DFT results

With PBE, we obtain for ordered Hg₀.₂Cd₀.₄Zn₀.₄S [R3m, No. 160] a volume per atom of 23.8 Å³ per atom.
Calculations on yttrium(III) chloride [P6₃/m, No. 176] (at 3 GPa) with vdW-DF-C09 yield an effective mass of electrons of 1.01 m₀.
With PBEsol, we obtain for barium dihydride [Pnma, No. 62] (-2.4% uniaxial strain parallel to [100]) a longest Ba–X distance (X = first-shell neighbor) of 2.931 Å and an average transverse strain of 0.539 %.
Calculations on ordered LiTa₀.₅Nb₀.₅S₃ [R3̄, No. 148] (-1.5% uniaxial strain parallel to [0001]) with PW91 yield a density of electronic states g(E) within roughly 0.2 eV on either side of the Fermi level of 0.051 states/eV per atom.
With PBE, we obtain for tin(II) fluoride [P4₁2₁2, No. 92] (-1.6% uniaxial strain parallel to [100]) a lattice parameter c of 8.595 Å, a mass per unit volume of 4.357 g cm⁻³, an avg. NN distance rNN of 2.120 Å, a min. Sn–1NN distance of 2.120 Å, a longest Sn–X distance (X = first-shell neighbor) of 2.368 Å and an average transverse strain of 0.596 %. As measured, unstrained SnF2 (C2/c) has a density of 4.85 g/cm³ (293 K).
Calculations on ScBi2FeO6 [R3] (-1% biaxial strain in the (0001) plane) with SevenNet-0 (machine-learned potential) yield a volume per atom of 13.3 Å³ per atom.
Calculations on AlGaInP₃ [Cm, No. 8] (biaxial ε∥ = +0.8%, (100) plane) with GFN1-xTB (tight binding) yield an E(ε) − E(0) of 1.212 meV atom⁻¹ and an average of the two in-plane principal stresses (tension taken as positive) of 1.065 GPa.
With PBE, we obtain for AlMn₃ [Fm3̄m, No. 225] (remark: not the ground state) a net magnetization of 0.75 μB per atom.
With PBEsol, we obtain for AgLi₃ [Fm3̄m, No. 225] a softest optical mode frequency at q = 0 (negative if unstable) of 172.8 cm^-1.
With mBJ, we obtain for MgZnS2 [Cm] a harmonic average of the effective mass of holes over crystal directions of 0.813 m₀.
Calculations on paraelectric LiNbO3 [R-3c] (+1.5% biaxial strain in the (0001) plane) with LDA yield a length of lattice vector a of 5.207 Å, a lattice parameter c of 13.40 Å, a mass per unit volume of 4.680 g cm⁻³, an avg. NN distance rNN of 1.975 Å, a min. O–1NN distance of 1.974 Å and a longest O–X distance (X = first-shell neighbor) of 1.979 Å. Experiment gives unstrained LiNbO3 (R-3c) a = 5.138, c = 13.499 Å (diffraction). Experiment gives unstrained LiNbO3 (R3c) a density of 4.65 g/cm³ (congruent composition).
Calculations on CsTiICl2 [P4/mmm] (-2.25% uniaxial strain along [100]) with PBE yield a net magnetization of 0.40 μB per atom.
With PBE, we obtain for HgCd₂Se₃ [Imm2, No. 44] a mass per unit volume of 6.076 g cm⁻³, an avg. NN distance rNN of 2.692 Å, a length of lattice vector a of 4.410 Å, a unit cell dimension b of 13.21 Å, a lattice parameter c of 6.215 Å and an avg. NN distance at the Se site (4 neighbors) of 2.696 Å.
With LDA, we obtain for ordered Sn₀.₅Ge₀.₅S₂ [P3̄m1, No. 164] a single-crystal elastic constant C13 of 20.31 GPa, a single-crystal elastic constant C33 of 34.72 GPa, a single-crystal elastic constant C44 of 13.37 GPa and a ν (Hill average) of 0.251.
Calculations on rock-salt BaSe [Fm-3m] with HSE06@PBE yield a theoretical band-gap energy of 2.81 eV. Experimentally, it has a band gap of 3.7 eV.
With PET-OMat-S (machine-learned potential), we obtain for Mn₆SSe₄Te [P3m1, No. 156] a volume per atom of 26.3 Å³ per atom.
With MEAM (force field), we obtain for CoCu [P-6m2] a softest optical mode frequency at q = 0 (negative if unstable) of 128.6 cm^-1.
With PBE, we obtain for VTiNb₂O₈ [Pmmm, No. 47] (remark: doubtful: it includes the strain energy of another functional's geometry) an E_f of -2.77 eV per atom.
Calculations on IrPtCo2Cu2 [P3m1] (+0.5% uniaxial strain along [0001]) with LDA yield a density of electronic states g(E) within roughly 0.4 eV on either side of the Fermi level of 1.047 states/eV per atom, an electron spin polarization in an energy window around EF of -42.15 % and a largest on-site spin moment of 1.684 Bohr magnetons.
Calculations on PbCdAs₂ [P4̄m2, No. 115] (at 2 GPa) with PBE (remark: doubtful) yield a density of electronic states g(E) within roughly 0.2 eV on either side of the Fermi level of 0.147 states/eV per atom.
With HSE06, we obtain for AgMgP [Pnma, No. 62] (biaxial ε∥ = +3%, (001) plane) (remark: doubtful: the step to a band edge, which was taken from another method's bands, may not hold here) a theoretical band-gap energy of 0.00 eV.
With rVV10, we obtain for ReW₃Te₈ [P6̄m2, No. 187] (at 4.5 GPa) a length of lattice vector a of 3.539 Å, a lattice parameter c of 27.06 Å, a mass per unit volume of 9.950 g cm⁻³, an avg. NN distance rNN of 2.737 Å and an avg. NN distance at the Te site (3 neighbors) of 2.737 Å.
Calculations on hexagonal molybdenum monophosphide (biaxial ε∥ = -2%, (101̄0) plane) with PBE yield a volume per atom of 14.2 Å³ per atom. In the lab, unstrained MoP (P-6m2) shows a volume of 14.35 Å³/atom (diffraction).
With PET-OMat-S (machine-learned potential), we obtain for NaCl-type scandium monobismuthide (remark: without LO-TO splitting) a highest phonon wavenumber at q = 0 (without LO–TO splitting) of 176 cm^-1.